Crystal, Symmetry, System, Functional, Remark, Result, expt.
ScInY2N4, "C2/m, #12", -, PBEsol, -, static dielectric constant 49.2, -
LaZnAl, "Imma, #74", -, r²SCAN, -, phonon-limited resistivity at 300 K 32.0 μΩ cm, -
ZrNbRe2, "P4/mmm, #123", +1.12% shear deformation between [100] and [001], r²SCAN, -, lowest optical phonon at the zone centre (negative if imaginary) 125.7 cm⁻¹, -
SbSI, "C2/m, #12", -, rVV10, -, formation energy -0.56 eV per atom, SbSI (phase not stated): formation enthalpy = -25.4 kcal/mol (vapour pressure measurement)
CuScSe2, "P4/mmm, #123", -, PBEsol, without LO-TO splitting, highest zone-center phonon 251 cm⁻¹, -
NiW3B4, "Cm, #8", -, PBEsol, -, formation energy -0.32 eV per atom, -
Ba2PbF6, "Immm, #71", +1.6% biaxial (010) strain at constant perpendicular cell length, LDA, -, computed band gap 4.71 eV, -
GePtO4, "I41md, #109", -, SevenNet-l3i5+D3(BJ) (machine-learned potential), -, formation energy -1.07 eV per atom, -
zinc-blende GaAs, F-43m, -, PET-OMAD-S (machine-learned potential), -, formation energy -0.31 eV per atom, formation enthalpy = -71 kJ/mol (298 K)
Cs2RbTlCl4, "I4/mmm, #139", "ε_[001] = -1%, uniaxial", PBEsol+D3(BJ), -, computed smallest direct gap 3.831 eV, -
BaIrNiCu, R3m, +0.8% biaxial strain in the (0001) plane, mBEEF, -, "density of states within about 0.2 eV of the Fermi level 0.635 states/eV per atom; energy relative to the unstrained cell 2.362 meV/atom; mean in-plane stress, positive in tension 2.383 GPa", -
rutile VO2, "P42/mnm, #136", pressurized to 10 GPa, HSE06, -, largest spin moment on one atom 0.881 μB, -
ZrPbO4, I-4m2, on the lattice of ZrSnO4, SCAN0, -, computed smallest direct gap 4.987 eV, -
TiSe2, "P63mc, #186", +1.6% biaxial (0001) strain at constant perpendicular cell length, HSE06+D3(BJ), without LO-TO splitting, highest zone-center phonon 340 cm⁻¹, -
KLiNb2O6, R3m, -, M11-L, -, hole mass (harmonic mean over directions) 1.711 m_e, -
In4SiGe3O14, "R-3m, #166", -, PBEsol, -, mean electronic relative permittivity 4.702; long-wavelength refractive index (mean over directions) 2.168; birefringence (extraordinary less ordinary index) 0.022, -
CoVO3, "R-3, #148", -, r²SCAN+rVV10, -, formation energy -2.07 eV per atom, -
Ge5SSe3Te, R3m, -, r²SCAN+SOC, -, computed smallest direct gap 0.733 eV, -
Sc8S5O7, C2, -, r²SCAN, -, volume 16.2 Å³ per atom, -
TiReSeTe3, P3m1, -, PBEsol, doubtful: it includes the strain energy of another functional's geometry, formation energy -0.21 eV per atom, -
In4N3As, "Pmm2, #25", -, r²SCAN, -, density of states within about 0.2 eV of the Fermi level 0.087 states/eV per atom, -
Au2Al2Se3S, "Pm, #6", -, PBEsol+D3(BJ), doubtful: it relaxed to a cell whose proportions differ from the given one's by over 8%; without LO-TO splitting, highest zone-center phonon 468 cm⁻¹, -
Br, "I4/m, #87", -, HISS, -, computed band gap 3.49 eV, -
ordered Sc0.5In0.5N, "Pmma, #51", -, r²SCAN, -, hole mass (harmonic mean over directions) 0.750 m_e, -
C40 CrSi2, P6222, -, PBEsol, -, lowest optical phonon at the zone centre (negative if imaginary) 205.4 cm⁻¹, -
Y2Si2S7, "C2/m, #12", -, SevenNet-l3i5 (machine-learned potential), without LO-TO splitting, highest zone-center phonon 545 cm⁻¹, -
K2ThSb2, P-3m1, -, MS1, -, formation energy -0.53 eV per atom, -
Ca3Cu2Zn2P4, "P-3m1, #164", "ε_[0001] = -1.5%, uniaxial", HSE06, -, volume 18.8 Å³ per atom, unstrained Ca3Cu2Zn2P4 (P-3m1): volume = 18.71 Å³/atom (diffraction)
BaSrCrTaO6, "F-43m, #216", -, WC, not the ground state; doubtful: it includes the strain energy of another functional's geometry, formation energy -2.86 eV per atom, -
SrHgSi, P63/mmc, -, HSE12s, -, bulk modulus 50 GPa, -
In2GaAlAsSb3, "Cm, #8", -, r²SCAN, -, formation energy -0.28 eV per atom, -
Janus SnSSe, P3m1, "+3% uniaxial strain along [11-20], other dimensions held", DD-r²SCANH, -, computed smallest direct gap 2.137 eV, -